First-principles data

With GGA-PBEsol, we obtain for HgKTlTe [F-43m] a C44 of 3.86 GPa, a Poisson's ratio from the Hill-averaged bulk and shear moduli of 0.406, a polycrystalline longitudinal elastic wave velocity vl of 1.982 km/s, a transverse elastic wave velocity in the polycrystal of 0.789 km/s and a θD from elastic constants of 83.96 K.
Calculations on B5N2P2As [I-4m2] with MACE-MPA-0 (machine-learned potential) (remark: without LO-TO splitting) yield a highest Γ-point phonon frequency of 760 1/cm.
Calculations on HfPtS2Se2 [C2/m] with r²SCAN yield a conduction-band effective mass of 0.41 m_e.
Calculations on LaCu4In2 [I4/mmm] with r²SCAN yield a density ρ of 8.303 g/cm³, an average nearest-neighbour interatomic distance of 2.612 Å, a unit-cell edge length a of 6.658 Å, a lattice parameter c of 5.619 Å and an average distance from the Cu site to its 9 nearest neighbors of 2.809 Å.
With vdW-DF, we obtain for CuBS2 [I-42d] (uniaxially strained by +0.5% along [110]) a theoretical Eg^dir of 2.024 eV. In experiments on CuBS2 (I-42d), the optical gap is 3.61 eV (at an unstated temperature, by diffuse reflectance, on a powder).
Calculations on Sr3V2O8 [R-3m] with HSE yield a theoretical energy gap of 5.29 eV. In experiments on Sr3V2O8 (R-3m), the band gap is 3.45 eV (powder, 295 K, UV-visible diffuse reflectance).
With PBEsol on HSE06 bands with spin–orbit coupling, we obtain for InAlS3 [R3m] (+1.5% biaxial strain in the (0001) plane) a 300 K electron mobility averaged over x, y and z of 197.4 cm² V⁻¹ s⁻¹, an electron mobility at room temperature averaged over directions in the strained plane of 218.7 cm² V⁻¹ s⁻¹ and an electron mobility μe normal to the strain plane at room temperature of 154.9 cm² V⁻¹ s⁻¹.
With r²SCAN, we obtain for Mg2SiO4 [Fd-3m] (-1.2% biaxial strain in the (001) plane) (remark: without LO-TO splitting) a highest Γ-point phonon frequency of 847 1/cm. In experiments on unstrained Mg2SiO4 (spinel, Fd-3m), the highest zone-centre phonon is 837 cm⁻¹ (powder, micro-Raman).
With vdW-DF-cx, we obtain for In2AuAg [P-3m1] a mean atomic volume of 22.2 A^3/atom.
Calculations on Sn4AgIr [P4/mmm] with PET-OMat-S (machine-learned potential) yield a mean atomic volume of 24.1 A^3/atom.
Calculations on GaCu2La [R-3m] with GGA-PBEsol yield a formation enthalpy of -0.32 eV per atom.
Calculations on PtAu3 [C2/m] (-2.4% biaxial strain in the (001) plane) with HISS+SOC yield a mean atomic volume of 16.6 A^3/atom.